## ScFeCo2 (space group R-3m)
revTPSS results
cell volume per atom: 13.1 Å^3/atom

## KCu2S3 (space group Cmcm)
DFT-r2SCAN results
cell volume per atom: 20.9 Å^3/atom

## Y2MnCrO6 (space group P21/c)
DFT-r2SCAN results
cell volume per atom: 11.1 Å^3/atom

## HfMoN2 (space group Pnma)
DFT-HSE06 results
cell volume per atom: 10.7 Å^3/atom

## LiGe2N3 (space group Cmc21)
DFT-r2SCAN results
cell volume per atom: 11.1 Å^3/atom

## TiNbIr2 (space group P4/mmm)
DFT-r2SCAN results
cell volume per atom: 15.4 Å^3/atom

## Mn2FeB2 (space group Cmmm)
DFT-r2SCAN results
cell volume per atom: 9.1 Å^3/atom

## MgGaAlS4 (space group I-4)
r2SCAN+rVV10 results
cell volume per atom: 21.8 Å^3/atom

## CoCrO4 (cobalt chromate) (space group Cmcm)
r2SCAN+U results
cell volume per atom: 11.9 Å^3/atom
experiment: volume 11.92 Å³/atom (diffraction)

## Al2O3 (space group Pbcn)
r2SCANh results
cell volume per atom: 8.2 Å^3/atom
experiment: Al2O3 (R-3c): volume 8.48 Å³/atom (diffraction)

## Rb2Te5 (space group C2/m)
r2SCAN+rVV10 results
cell volume per atom: 38.9 Å^3/atom

## Sr2TcO4 (space group I4/mmm)
DFT-r2SCAN results
cell volume per atom: 13.9 Å^3/atom

## LaZnSbO (space group P4/nmm)
DFT-r2SCAN results
cell volume per atom: 21.4 Å^3/atom

## Tl4Sn (space group R-3m)
r2SCAN+rVV10 results
cell volume per atom: 28.6 Å^3/atom

## LaRu5 (space group P6/mmm)
DFT-r2SCAN results
cell volume per atom: 17.5 Å^3/atom

## Nb3Ga2C (space group P4132)
DFT-r2SCAN results
cell volume per atom: 14.7 Å^3/atom